Simulation summary

Within r²SCAN-L, Pt2Ni2GeSi [#99] is found to have an energy of formation of -0.5 eV per atom.
MoB3 [R-3m] (+2.4% biaxial strain in the (0001) plane, other dimensions held) was studied in DFT-HSE06, where its computed band gap equals 0.0 eV.
Within DFT-HSE06, FrScO2 [#194] is found to have a lowest optical phonon at the zone centre (negative if imaginary) of 34.51 cm⁻¹.
Within N12, KLaSTe [#160] is found to have a computed band gap of 1.8 eV.
Within AM05, MgCd4Se2Te3 [#160] (under 6 GPa pressure) is found to have a volume of 29 Å³ per atom.
Within PET-OMat-S (machine-learned potential), IrPtAg2Cu6 [#6] is found to have a bulk modulus of 148 GPa.
Rh2O3(II)-type In2O3 (+3% equibiaxial strain in (001)) was studied in DFT-r2SCAN, where its volume equals 13 Å³ per atom. Measurements on unstrained In2O3 (R-3c) find a volume of 12.61 Å³/atom (diffraction).
TiV2CN2 [I4mm] was studied in r²SCAN+SOC, where its computed band gap equals 0.0 eV.